Computed values

| Formula | Case | measured | Method | Theoretical band gap E<sub>g</sub> [eV] |
|---|---|---|---|---|
| β-AgAlO<sub>2</sub>(010) surface | 3.4 Å thick film | bulk AgAlO2 (Pna21): band gap 2.83 eV | r²SCAN | 1.9 |